Benchmark for Mg(SCN)2·4H2O (P21/c)

Volume. Calculations give 12.01 Å³/atom with r2SCAN+D3(BJ), 12 Å³/atom with SevenNet-l3i5+D3(BJ) (machine-learned potential), 11.94 Å³/atom with r2SCAN+rVV10, 12.36 Å³/atom with HSE06+D3 and 12.19 Å³/atom with rVV10. In the lab it is 12.83 Å³/atom (diffraction).